Computed values

formula	symmetry	theory	remark	formation energy [eV/atom]	measured
AgO	P42/mmc	LDA	-	-0.32	AgO (P21/c): formation enthalpy -12 kJ/mol, or -0.063 eV per atom (at 298 K)
VNbCO	R3m	BLYP	doubtful: it includes the strain energy of another functional's geometry	-1.24	-
Zr5TiN6	P-6m2, no. 187	PBEsol	-	-1.88	-
ScRe6Ge6	P6/mmm	MACE-MPA-0 (machine-learned potential)	-	0.08	-
ordered TiSi0.5Ge0.5	P2/m, no. 10	r2SCAN	-	-0.50	-
Al2YTiO6	P4/mmm, no. 123	r2SCAN	doubtful: it includes the strain energy of another functional's geometry	-3.09	-
ordered PbS0.4Se0.4Te0.2	I4mm, no. 107	PBE	doubtful: it includes the strain energy of another functional's geometry	-0.52	-
NbZr5N6	C2/m	PBE	-	-1.64	-
Co8Ta3Ti	P3m1, no. 156	PBEsol	-	-0.27	-
AlFeBi2O6	C2/m, no. 12	r2SCAN	doubtful: it includes the strain energy of another functional's geometry	-1.75	-
V5CN4	I4/m, no. 87	PBEsol	doubtful: it includes the strain energy of another functional's geometry	-1.05	-
PtS2	P63mc	SevenNet-0 (machine-learned potential)	doubtful: it includes the strain energy of another functional's geometry	-0.33	PtS2 (P-3m1): formation enthalpy -110.1 kJ/mol (298 K)
AlBN2	Pmma, no. 51	LDA	-	-1.11	-
TaNb2VO8	Cmm2, no. 35	SCAN	doubtful: it includes the strain energy of another functional's geometry	-2.82	-
Sc2AlP3	P-6m2	r2SCAN	doubtful: it includes the strain energy of another functional's geometry	-1.09	-
GePb8C	Imm2	PBEsol	doubtful: it includes the strain energy of another functional's geometry	0.67	-